DFT results

Y2Ni2In (Immm)
functional: r2SCAN+rVV10
DOS near EF (about ±0.2 eV): 0.671 states/eV per atom

orthorhombic Ti₂Ta (Cmcm, No. 63), on the lattice of Ti2V
functional: r2SCAN+SOC
DOS near EF (about ±0.2 eV): 1.004 states/eV per atom

monoclinic Mg₂AgZn₂Hg (C2/m, No. 12), +2.25% biaxial strain in the (001) plane
functional: HISS
DOS near EF (about ±0.2 eV): 0.229 states/eV per atom
direction-averaged in-plane stress σip (positive for tension): 3.181 GPa

delafossite PdCoO2 (R-3m), at 10 GPa
functional: DFT-r2SCAN
DOS near EF (about ±0.2 eV): 0.110 states/eV per atom
Drude plasma energy ħω_p averaged over directions: 3.955 eV
in-plane Drude plasma frequency: 4.841 eV
product of resistivity and electron mean free path, averaged over directions: 22.68 10⁻¹⁶ Ω m²
basal-plane ρλ: 15.14 10⁻¹⁶ Ω m²
experiment: PdCoO2 (R-3m) at ambient pressure: plasma energy = 4.09 eV (single crystal, in the basal plane, Drude fit to the optical conductivity)

monoclinic Cu₃AgIn (Cm, No. 8)
functional: DFT (LDA)
DOS near EF (about ±0.2 eV): 0.274 states/eV per atom

tetragonal Ta₄TiW₅ (P4/mmm, No. 123)
functional: AM05
DOS near EF (about ±0.2 eV): 0.919 states/eV per atom

tetragonal Cd₄PbS₅ (I4/mmm, No. 139)
functional: rev-vdW-DF2
DOS near EF (about ±0.2 eV): 0.080 states/eV per atom

orthorhombic Hf₂ZnGa (Amm2, No. 38)
functional: DFT-r2SCAN
DOS near EF (about ±0.2 eV): 0.633 states/eV per atom
⟨vF⟩: 4.751 10⁵ m/s
Drude plasma energy ħω_p averaged over directions: 4.901 eV
product of resistivity and electron mean free path, averaged over directions: 11.26 10⁻¹⁶ Ω m²

orthorhombic BaCaMg (Imma, No. 74)
functional: DFT-r2SCAN
DOS near EF (about ±0.2 eV): 1.127 states/eV per atom
Drude plasma energy ħω_p averaged over directions: 2.505 eV
product of resistivity and electron mean free path, averaged over directions: 26.83 10⁻¹⁶ Ω m²

rhombohedral CoTaO₃ (R3̄, No. 148), on the lattice of CoVO3
functional: DFT-PBEsol
DOS near EF (about ±0.2 eV): 0.565 states/eV per atom
spin polarization around the Fermi energy: -90.61 %
max. atomic spin moment ms: 1.868 μ_B

tetragonal FePdCu₂ (P4mm, No. 99)
functional: DFT-PBEsol
DOS near EF (about ±0.2 eV): 0.604 states/eV per atom
⟨vF⟩: 4.313 10⁵ m/s
spin polarization around the Fermi energy: -43.01 %
max. atomic spin moment ms: 2.747 μ_B

stannite Cu₂MnSnSe₄, -1% biaxial strain in the (001) plane
functional: N12
DOS near EF (about ±0.2 eV): 0.244 states/eV per atom
spin polarization around the Fermi energy: 17.90 %
max. atomic spin moment ms: 3.878 μ_B
elastic strain energy: 1.109 meV atom⁻¹
direction-averaged in-plane stress σip (positive for tension): -0.670 GPa

monoclinic Sc₄SbTe₄ (C2/m, No. 12), -1% uniaxial strain along [001]
functional: r2SCAN+D3(BJ)-ATM
DOS near EF (about ±0.2 eV): 0.333 states/eV per atom
elastic strain energy: 0.562 meV atom⁻¹
stress along the uniaxial loading direction (positive for tension): -0.676 GPa

trigonal LaYCu₂Ge₂ (P3̄m1, No. 164)
functional: optB86b-vdW
DOS near EF (about ±0.2 eV): 0.327 states/eV per atom

trigonal Sb₃AlN₃P (P3m1, No. 156)
functional: DFT-PBEsol
DOS near EF (about ±0.2 eV): 0.225 states/eV per atom

WMo (Fd-3m)
functional: DFT-r2SCAN
remark: doubtful
DOS near EF (about ±0.2 eV): 0.455 states/eV per atom
⟨vF⟩: 5.510 10⁵ m/s